First-principles data

tetragonal C4Nb4Ti in I4/m, tetragonal was studied in DFT-r2SCAN (remark: the magnetic order is undecided), where its largest atom-resolved magnetic moment equals 0.15 μ_B, its magnetization equals 0.00 T, its unsigned degree of spin polarisation at EF equals 0.00 % and its E(lowest non-FM order) − E(FM) equals -2 meV per magnetic atom. orthorhombic La3NS3 in Pnma, orthorhombic was studied in DFT-HSE06, where its computed band-gap energy equals 2.17 eV. orthorhombic GeLi2O3 in Cmc21, orthorhombic was studied in HSE06 with spin-orbit coupling where it matters, at 300 K, where its hole density-of-states effective mass (HSE06) equals 7.56 m₀. Within DFT-HSE06, monoclinic AlO3Sb in P21/c, monoclinic is found to have a total magnetic moment per atom of 0.00 μ_B/atom. Within Boltzmann equation in PET-MAD, on a structure that the potential relaxed and DFT didn't, orthorhombic N3VZn2 in Cmc21, orthorhombic (temperature: 300, grain: 20) is found to have a mean phonon thermal conductivity κph at 300 K and 20 nm grain size from the Boltzmann transport equation with a machine-learned interatomic potential of 4.71 W/m-K. trigonal CO2Ti6 in P-31m, trigonal was studied in r2SCAN with the coupling to phonons, where its r2SCAN electronic specific heat coefficient γ, including any spin-orbit correction equals 34.73 mJ/(mol K²). rhombohedral Ca3Nb2O8 in R-3m, rhombohedral was studied in r2SCANh, where its atomic volume equals 14.3 A^3/atom. Within DFT-r2SCAN, Ca4HfN4 in P-1 is found to have a lattice thermal conductivity along the most conductive direction at 300 K (BTE, r2SCAN) of 7.71 W/m-K. A (100)-oriented surface of orthorhombic AgAuK2 in Cmcm, orthorhombic was studied in DFT-r2SCAN, where its surface energy equals 0.27 J m-2. monoclinic Cu2S3SeSiZn in Cm, monoclinic was studied in a fit to the RPA's screening (on r2SCAN's bands), where its screening wavenumber equals 1.30 Å⁻¹. In the lab, Y4Si2O7S3 (I41/amd) shows a band gap of 3.6 eV (approximate). Y4Si2O7S3 in I41/amd was studied in DFT-HSE06, where its computed band-gap energy equals 3.53 eV. Within Eliashberg theory (on r2SCAN's linear response, with PBEsol's spin-orbit correction), tetragonal InLa5Te4 in I4/m, tetragonal (spin-orbit: if heavy) is found to have a superconducting critical temperature Tc (isotropic Migdal–Eliashberg, r2SCAN, with any spin–orbit coupling correction) of 0.0 K, a r2SCAN superconducting critical temperature from the anisotropic Eliashberg equations with any spin–orbit coupling (SOC) correction applied of 0.0 K, an EPC constant λ of 0.25, a logarithmic average phonon frequency ω_log in r2SCAN, including any spin-orbit correction of 11.1 meV, a r2SCAN electronic specific heat coefficient γ, including any spin-orbit correction of 13.61 mJ/(mol K²) and a r2SCAN λ⟨ω²⟩ with spin-orbit correction where applied of 38 meV². monoclinic Al3Fe7 in C2/m, monoclinic was studied in DFT-r2SCAN, where its largest atom-resolved magnetic moment equals 2.69 μ_B, its magnetization equals 1.62 T, its unsigned degree of spin polarisation at EF equals 11 % and its E(lowest non-FM order) − E(FM) equals 55 meV per magnetic atom. Sc4Ga4O11 in P1 was studied in perturbation theory (r2SCAN), where its high-frequency dielectric constant ε∞ used in the AMSET calculation equals 5.4. Within Boltzmann equation in the hybrid HSE06, Er4Si3 in I-43d (remark: without scattering by electrons; metallic, and in good metals electrons carry most of the heat; the lattice part leaves out scattering by electrons, so may be too high) is found to have a κL,max/κL,min at 300 K (HSE06, BTE) of 1.00, a lowest directional lattice thermal conductivity at 300 K from the Boltzmann transport equation with HSE06 of 6.78 W/m-K and a HSE06-BTE ⟨κl⟩ at 300 K of 6.78 W/m-K. Experimentally, Bi3In5 (I4/mcm) has a band gap of 0 eV (tetragonal, a metal, no gap). tetragonal Bi3In5 in I4/mcm, tetragonal was studied in DFT-r2SCAN, where its computed band-gap energy equals 0.00 eV. A (001)-oriented surface of tetragonal Te2Zr3 in I4/mmm, tetragonal was studied in r2SCAN+D4, where its surface energy equals 0.16 J m-2. Within DFT-r2SCAN, ZnAs in Pbca (temperature: 600, carriers: electrons, doping: 19) is found to have a second-best-axis μn at 600 K computed with AMSET of 168 cm2/V·s, a fraction of electron scattering due to polar phonons in the pure crystal at 600 K of 92 %, a 1/τ_POP (electrons, pure crystal, 600 K) of 41.6 per ps, an electron drift mobility μ computed using AMSET at a carrier density of 10¹⁹ cm⁻³ and 600 K of 141 cm2/V·s, an AMSET n-type conductivity at 600 K for n = 10¹⁹ cm⁻³ of 226 S/cm and a (S²σ)_max along the best-performing axis (n-type, T = 600 K, AMSET) of 57.0 μW/(cm K²). LaSnBi in Cmcm was studied in r2SCAN+rVV10, where its formation energy per atom equals -0.86 eV per atom. cubic PtSnZr in F-43m, cubic (gap: own, wavelength: 2000, thickness: 500) was studied in DFT-r2SCAN, where its computed absorption onset relative to the band gap equals 0.83 eV, its computed Kane energy at the minimum direct band gap equals 1.30 eV, its refractive index n (λ = 2000 nm) equals 3.87 and its Δn at 2000 nm equals 0.000. tetragonal MgO4V2 in I41/a, tetragonal was studied in r2SCAN+U (remark: without scattering by spins), where its BTE-calculated LTC along the a axis at 300 K using r2SCAN+U equals 34.83 W/m-K, its lattice contribution to the thermal conductivity along b at 300 K (Peierls–Boltzmann equation, r2SCAN with a Hubbard U correction) equals 34.83 W/m-K, its lattice thermal conductivity along the c axis at 300 K (BTE, r2SCAN+U) equals 36.27 W/m-K, its lattice thermal conductivity along the most conductive direction at 300 K (BTE, r2SCAN+U) equals 36.27 W/m-K and its κl,avg (300 K, isotopically pure, BTE, r²SCAN+U) equals 35.54 W/m-K. Within r2SCAN+rVV10, rhombohedral Br6Na3Nd in R3, rhombohedral is found to have an atomic volume of 30.9 A^3/atom. rhombohedral Al3B4ErO12 in R32, rhombohedral was studied in a thermal average over PBEsol's bands (fitted to HSE06's), where its n-type conductivity effective mass from HSE06 bands equals 2.317 m₀ and its hole transport effective mass m*σ from HSE06 bands equals 39.258 m₀. Within AMSET (on r2SCAN's bands), BiAlTeCl4 in I-4 is found to have an electron mobility in the photodiode of 0.2 cm2/V·s and a μh (photodiode) of 0.1 cm2/V·s. Within r2SCAN+rVV10, triclinic Li2Pt2Sn in P-1, triclinic is found to have a total magnetic moment per atom of 0.00 μ_B/atom. The (132) surface of CaFe3O5 in Cmcm was studied in DFT-r2SCAN, where its work function equals 3.60 eV. CuPt-ordered GaAs0.5P0.5 in R3m, rhombohedral was studied in G0W0 from r2SCAN (with r2SCAN's spin-orbit coupling added), where its computed direct QP gap (G₀W₀+SOC) equals 2.02 eV and its computed Eg,dir − Eg (G0W0+SOC) equals 0.00 eV. In the lab, FeO3Sr (Pm-3m) shows a density of 5.488 g/cm³ (perovskite, from unit-cell volume). perovskite FeO3Sr was studied in DFT-r2SCAN, where its theoretical density equals 5.67 g cm⁻³, its energy above the convex hull of competing phases equals -31 meV per atom, its cohesive energy per atom equals 5.27 eV per atom and its DOS at the Fermi level equals 0.17 per eV per atom. tetragonal Al8Mn4Tb in I4/mmm, tetragonal was studied in DFT-r2SCAN, where its second-largest principal plasma energy ħω_p as a fraction of the largest equals 0.76, its planar-surface αs equals 41 %, its daylight transmittance at a film thickness of 200 nm equals 0.00 %, its negative of the ratio of the real to the imaginary part of the permittivity at 555 nm equals 0.03, its power reflection coefficient at 555 nm equals 55 % and its difference in reflectivity between polarization directions at a wavelength of 555 nm equals 1 points. Within r2SCAN+U, orthorhombic Gd2O12W3 in Pbcn, orthorhombic (remark: the magnetic order is undecided) is found to have a largest atom-resolved magnetic moment of 6.86 μ_B, a magnetization of 0.00 T and an E(lowest non-FM order) − E(FM) of 0.0 meV per magnetic atom. In experiments on Cr3Te4 (C2/m), the ordered moment is 2.68 μB (monoclinic, single crystal, for Cr, 3 K, field-dependent magnetization M(H)) and the saturation moment per atom is 0.986 μB (monoclinic). monoclinic Cr3Te4 in C2/m, monoclinic was studied in DFT-r2SCAN, where its largest atom-resolved magnetic moment equals 3.57 μ_B, its magnetization equals 0.66 T, its unsigned degree of spin polarisation at EF equals 99 % and its E(lowest non-FM order) − E(FM) equals 30 meV per magnetic atom. Within Boltzmann equation in the hybrid HSE06, monoclinic Ag2HgSe2SiTe2 in C2, monoclinic (temperature: 300) is found to have a HSE06-BTE ⟨κl⟩ at 300 K of 0.499 W/m-K, a lowest directional lattice thermal conductivity at 300 K from the Boltzmann transport equation with HSE06 of 0.44 W/m-K, a κL,max/κL,min at 300 K (HSE06, BTE) of 1.20, an average phonon linewidth-to-frequency ratio at 300 K from the Boltzmann transport equation with HSE06 of 7.49 % and a proportion of lattice thermal conductivity due to interband phonon tunnelling at 300 K (Boltzmann transport, HSE06) of 21.27 %.